Q: What does PET-OMat-S (machine-learned potential) give for Pt₃PdGe₂Si₂ (space group #6)?
A: The average volume per atom is 16 A^3/atom.

Task: estimate the DFT (LDA) result for neutral antisite Ga on the Sb sublattice in AlGaAsSb (space group #160) (periodic cell with 28 atoms).
Answer: calculated HOMO-LUMO gap 0.000 eV

Q: What does DFT-HSE06 give for Al₂CS (space group #160)?
A: The calculated electronic band gap is 1.7 eV.

Task: estimate the DFT-PBEsol result for the (110) surface of RuIrZnSn (space group P4mm) (8.8 Å film).
Answer: average DOS within approximately ±0.2 eV of the Fermi level 0.830 states/eV per atom

Task: estimate the optB88-vdW result for Zn3CdSe4 (space group P-43m).
Answer: calculated electronic band gap 0.9 eV
Measurements on Zn3CdSe4 (alloy, F-43m) find a band gap of 2.46 eV (film, 15 K, photoluminescence).

Task: estimate the DFT-PBE result for the (10-10) face of PbCa₂F₆ (space group #164) (10.4 Å thick).
Answer: E_vac − E_VBM 6.8 eV

Q: What does DFT-r2SCAN give for the (010) face of ordered GeS₀.₂Te₀.₈ (space group #8) (4.1 Å thick) (remark: doubtful: it includes the strain energy of another functional's geometry)?
A: The specific surface energy is 0.2 J/m².

Q: What does DFT-PBEsol give for AlGa₂SbAs₂ (space group #8)?
A: The E_form is -0.3 eV atom⁻¹.

Q: What does DFT-r2SCAN give for the (11-20) surface of Be2BiI (space group P3m1) (6.2 Å film) (remark: doubtful: it includes the strain energy of another functional's geometry)?
A: The specific surface energy is -0.1 J/m².

Task: estimate the PW91 result for the (10-10) face of SrNaAs (space group #189) (20.2 Å thick).
Answer: E_vac − E_VBM 2.8 eV

Q: What does DFT-r2SCAN give for the (010) face of Mo₂WTa₂ (space group #69) (4.6 Å thick)?
A: The average DOS within approximately ±0.2 eV of the Fermi level is 1.136 states/eV per atom.

Task: estimate the PW91 result for the (001) face of ε-cobalt monosilicide (6.6 Å thick) (remark: doubtful: it includes the strain energy of another functional's geometry).
Answer: specific surface energy 1.8 J/m²

Task: estimate the DFT-PBEsol result for Zn at the Ga position in Ga₂InScO₆ (space group #164) (sublattice concentration 1/6).
Answer: calculated maximum gap around the Fermi energy 1.974 eV and calculated HOMO-LUMO gap 0.064 eV

Task: estimate the DFT-PBEsol result for a two-dimensional crystal of Nb₂STeSe₂.
Answer: average DOS within approximately ±0.4 eV of the Fermi level 0.679 states/eV per atom and E_mix (reference: Nb₂SSe₃ and Nb₂STe₃ sheets of the same type) -2.965 meV/atom

Task: estimate the DFT-PBEsol result for a (010) film of GaAl2P3 (about 12 Å thick ({110} on the underlying cubic axes), with N for the outermost P).
Answer: E_vac − E_VBM 4.8 eV

Q: What does RPBE give for the (010) face of Os₂P₂NCl (space group #7) (11.2 Å thick)?
A: The work function is 5.0 eV.

Q: What does DFT-PBE give for Janus PtSSe (space group P3m1) (remark: doubtful)?
A: The average DOS within approximately ±0.2 eV of the Fermi level is 0.143 states/eV per atom.

Task: estimate the PBEsol+D3(BJ) result for a two-dimensional crystal of BiSb₃Te₆ (space group #6) (1L).
Answer: CBM depth below vacuum 4.3 eV

Q: What does DFT-r2SCAN give for ordered Sn₀.₅Si₀.₅O₂ (space group #5)?
A: The E_form is -2.2 eV atom⁻¹.

Task: estimate the DFT-r2SCAN result for the (110) face of anatase iridium oxide (space group #141) (4.1 Å thick).
Answer: specific surface energy 2.1 J/m²

Task: estimate the DFT-PBE result for neutral interstitial Sn in kesterite-type CZTS (32-atom simulation cell, with respect to the elemental phases).
Answer: E_form 2.2 eV

Q: What does DFT-PBE give for the (100) face of C54 titanium digermanide (6.3 Å thick)?
A: The average DOS within approximately ±0.2 eV of the Fermi level is 0.912 states/eV per atom.

Task: estimate the MACE-MPA-0 (machine-learned potential) result for Zn at the Na position in Na₂KBN₂ (space group #139) (sublattice concentration 1/10).
Answer: substitution energy E_sub 1.1 eV

Task: estimate the DFT-PBEsol result for YSc5N6 (space group P-3m1).
Answer: average DOS within approximately ±0.4 eV of the Fermi level 0.040 states/eV per atom

Task: estimate the DFT-r2SCAN result for fluorite-type nickel disilicide.
Answer: average DOS within approximately ±0.2 eV of the Fermi level 0.271 states/eV per atom and mean Fermi velocity ⟨vF⟩ 6.652 10⁵ m/s

Task: estimate the r2SCAN+D3(BJ) result for BiSbTe₃ (space group #8).
Answer: calculated smallest direct gap 0.462 eV

Task: estimate the rev-vdW-DF2 result for the (001) face of CuCo₂ (space group #10) (6.1 Å thick).
Answer: net magnetization 1.1 μB/atom

Q: What does DFT-PBE give for the (100) face of In₃PAs₂ (space group #44) (6.4 Å thick)?
A: The CBM depth below vacuum is 4.4 eV.

Task: estimate the DFT-PBE result for the (111) surface of Nb (space group Im-3m) (10.5 Å film).
Answer: work function 3.8 eV
Measurements on it find a work function of 4.36 eV (bcc, single crystal, (111) face).

Task: estimate the PET-OMat-S (machine-learned potential) result for ordered Hf₀.₅Ti₀.₅Si (space group #31).
Answer: E_form -0.8 eV atom⁻¹

Task: estimate the HSEsol result for a two-dimensional crystal of In₆Te₅S (remark: doubtful).
Answer: CBM depth below vacuum 3.8 eV

Task: estimate the RPBE+D3 result for the (11-20) face of EuGe2-type strontium digermanide (4.1 Å thick) (remark: doubtful: it includes the strain energy of another functional's geometry).
Answer: specific surface energy 0.7 J/m²